Calculated properties

HSE06 gives C12H9Cl2N5OZn2 [C2/c] a computed direct gap Eg^dir of 4.24 eV and a computed band gap in the presence of spin-orbit coupling of 4.22 eV.
HSE06 gives Bi3SbS6 [P21/m] a computed direct gap Eg^dir of 1.63 eV, a computed band gap in the presence of spin-orbit coupling of 1.20 eV and a computed SOC-corrected minimum direct gap of 1.28 eV.
HSE06 predicts that RhIrSb6 [C2/m] has a computed direct gap Eg^dir of 0.22 eV, a computed band gap in the presence of spin-orbit coupling of 0.23 eV and a computed SOC-corrected minimum direct gap of 0.23 eV.
r2SCAN+rVV10 gives Tl3Tm2ScTe6 [C2/m] (remark: 4f levels left out) a computed direct gap Eg^dir of 0.92 eV, a computed band gap in the presence of spin-orbit coupling of 0.39 eV and a computed SOC-corrected minimum direct gap of 0.75 eV.
r2SCAN+U gives V2O3 (vanadium(III) oxide) [C2/c] a computed direct gap Eg^dir of 0.87 eV. As measured, V2O3 (C2/c) has a band gap of 0.75 eV (monoclinic, antiferromagnetic insulator, single crystal, optical conductivity).
r2SCAN+rVV10 gives TlAlSnTe3 [Cmcm] a computed direct gap Eg^dir of 0.48 eV and a computed band gap in the presence of spin-orbit coupling of 0.20 eV.
HSE06 predicts that KRaVS4 [P21/m] has a computed direct gap Eg^dir of 2.59 eV, a computed band gap in the presence of spin-orbit coupling of 2.53 eV and a computed SOC-corrected minimum direct gap of 2.59 eV.
r2SCAN+U predicts that CuZnF4 [C2/c] has a computed direct gap Eg^dir of 3.43 eV.